First-principles data

A neutral yttrium monovacancy (VY) in Sc2YN [R-3m, no. 166] (36-atom supercell, referenced to the pure elements) was studied in r²SCAN (remark: doubtful: it includes the strain energy of another functional's geometry), where its formation enthalpy equals 0.18 eV.

Within SG4, the (11-20) surface of BaSr2Mg2In2 [R-3m] (5.2 Å film) is found to have an electron work function of 2.64 eV.

Ag2SrBaAsSb [Imm2, no. 44] was studied in MACE-MPA-0 (machine-learned potential), where its shear modulus (VRH average) equals 24.50 GPa, its E_VRH equals 61.12 GPa, its highest zone-center phonon frequency of the computed cell equals 166.0 cm^-1, its alloy formation enthalpy from the P-6m2 parent compounds Ba2Ag2AsSb and Sr2Ag2AsSb equals 7.186 meV atom⁻¹, its ν_VRH equals 0.247 and its aggregate compressional wave velocity V_P equals 3.441 km s⁻¹.

Bi substituting for Sn in Hf6MnSn2 [P-62m] (1 in 6) was studied in HSE (remark: doubtful), where its substitutional energy equals 0.57 eV.

Cobalt on a lattice site (CoC) in C [Fd-3m, no. 227] (sublattice concentration 1/54) was studied in r²SCAN, where its cell parameter a equals 3.591 angstrom, its average nearest-neighbor distance at the 4-coordinate dopant site equals 1.739 angstrom and its change in average atomic volume equals 2.608 %.

A platinum atom occupying a nickel lattice site (PtNi) in NiTi3 [Imm2, no. 44] (sublattice concentration 1/9) was studied in r²SCAN, where its cell parameter a equals 2.878 angstrom, its lattice parameter b equals 8.903 angstrom, its c equals 4.848 angstrom, its average nearest-neighbor distance at the 6-coordinate dopant site equals 2.579 angstrom and its change in average atomic volume equals 1.011 %.

Li substituting for Cu in CoCuAl2 [Fm-3m] (1 in 8) was studied in r²SCAN, where its substitutional energy equals 0.12 eV.

The (010) surface plane of Sn2Pd2La [C2/m, no. 12] (10.2 Å thick) was studied in r2SCAN+SOC, where its calculated band gap equals 0.00 eV.

Within r²SCAN, a neutral Ca-on-Pd antisite (site 2 of 3) in Ca2Pd4CuAs3 [P-4m2] (30-atom cell, from the pure elements) is found to have a formation enthalpy of -0.65 eV.

The (110) surface of PdAgZn2 [Fm-3m] (10.8 Å film) was studied in rev-vdW-DF2, where its electron work function equals 4.80 eV.

Within GGA-PBEsol, a lanthanum atom occupying an yttrium lattice site (LaY) in SnPtY [P31m, no. 157] (sublattice concentration 1/9) is found to have a N(E) within ~0.4 eV of E_F of 0.344 states/eV per atom.

Within r2SCAN+SOC, V8Ir [I4/mmm] (remark: doubtful: it includes the strain energy of another functional's geometry) is found to have an E_form of -0.26 eV atom⁻¹.

Neutral antisite rubidium on the silver sublattice (RbAg) in CrAgRb2Cl6 [Fm-3m, no. 225] (40-atom host supercell) was studied in GGA-PBEsol, where its total spin moment per cell equals 12 Bohr magnetons and its largest local spin magnetic moment μ_spin equals 2.768 Bohr magnetons.

The (110) surface plane of ZnIr2V [P4/mmm, no. 123] (9.9 Å thick) was studied in rev-vdW-DF2, where its electron work function equals 5.22 eV.

Fe substituting for Ta in Ta2O5 [Cmmm] (1 in 8) was studied in CAM-B3LYP (remark: doubtful: the cell isn't fully relaxed), where its calculated maximum gap around the Fermi energy equals 4.540 eV, its calculated HOMO-LUMO energy gap ΔE_HL equals 4.540 eV, its total spin moment per cell equals 3 Bohr magnetons and its largest local spin magnetic moment μ_spin equals 2.264 Bohr magnetons. Measurements on undoped Ta2O5 (phase not stated) find a band gap of 4.2 eV (300 K).

The (100) surface plane of Cu2Pd6Ge [C2/m, no. 12] (8.0 Å thick) was studied in GGA-PBEsol, where its surface energy γ equals 1.81 J/m².

SrGa2O4 [Fd-3m] was studied in r²SCAN, where its atomic volume equals 12.6 Å^3/atom. Experimentally, SrGa2O4 (P21/c) has a volume of 14.42 Å³/atom (diffraction).

Within r2SCAN+SOC, RhNb3 [P4/mmm, no. 123] is found to have a N(E) within ~0.4 eV of E_F of 0.851 states/eV per atom.

The (110) surface plane of Zn2Rh3Mo [P4/mmm, no. 123] (8.0 Å thick) was studied in BEEF-vdW, where its electron work function equals 4.92 eV.

Within HSE, the (101) surface plane of Rb2TeAt6 [I4/m, no. 87] (6.7 Å thick) is found to have a calculated direct band gap of 2.129 eV.

Within HSE, Ni2TiHf [P21/m, no. 11] (remark: doubtful: it includes the strain energy of another functional's geometry) is found to have an E_form of -0.43 eV atom⁻¹.

Within HSE, the (11-20) surface plane of Zn2Zr3Sc2 [R3m, no. 160] (11.9 Å thick) (remark: doubtful: it includes the strain energy of another functional's geometry) is found to have a surface energy γ of 1.58 J/m².

Within rev-vdW-DF2, a two-dimensional structure of TiZrHf2S8 [Pm, no. 6] (layer count 2) is found to have a calculated band gap of 0.57 eV.

La substituting for Sc (14-fold site) in Sc3CAs [Cmcm] (5.56% La) was studied in r2SCAN+SOC, where its N(E) within ~0.4 eV of E_F equals 0.703 states/eV per atom.